Calculated properties

Formula & Symmetry & Case & Theory & Remark & Highest zone-center phonon frequency [cm-1] & experiment \\
\hline
TiZrVN₃ & I4mm & - & PBEsol & without LO-TO splitting & 663 & - \\
TaNaAs₂ & R3̄m & - & SevenNet-l3i5 (machine-learned potential) & without LO-TO splitting & 213 & - \\
zinc-blende InAs & F-43m & at 4.5 GPa & PBE & without LO-TO splitting & 220 & InAs (F-43m) at ambient pressure: highest zone-centre phonon = 216.3 cm⁻¹ (Raman line scan) \\
Zn₃V & Pm3̄m & at a pressure of 4 GPa & LDA & without LO-TO splitting & 302 & - \\
B2NP & P-4m2 & - & PBEsol & without LO-TO splitting & 975 & - \\
rhombohedral NaN₃ & - & at a pressure of 10 GPa & PBEsol & without LO-TO splitting & 2367 & - \\
hcp Re & P6₃/mmc & (101̄0) biaxial strain, ε = -3% & PBEsol & without LO-TO splitting & 153 & - \\
CdCS3 & R-3c & - & PBE & without LO-TO splitting & 883 & - \\
TaZrB₂ & P4/mmm & - & MACE-MPA-0 (machine-learned potential) & without LO-TO splitting & 580 & - \\
LaZn5 & P6/mmm & - & PET-OMAD-S (machine-learned potential) & without LO-TO splitting & 221 & - \\
Al₂GaSbP₂ & P3m1 & - & PBEsol & without LO-TO splitting & 425 & - \\
delafossite AgInO2 & R-3m & - & PBEsol & without LO-TO splitting & 601 & highest zone-centre phonon = 614 cm⁻¹ (3-layer polytype, powder, Raman) \\
TaHfC & R3m & - & PET-OMAD-S (machine-learned potential) & without LO-TO splitting & 630 & - \\
RuLaC & P4/nmm & - & PET-MAD-S 1.6 (machine-learned potential) & without LO-TO splitting & 497 & - \\
AgIr₂W & P4/mmm & - & r²SCAN & without LO-TO splitting & 189 & - \\
Ru₃Ta₂Ti & P4/mmm & - & MACE-MPA-0 (machine-learned potential) & without LO-TO splitting & 259 & - \\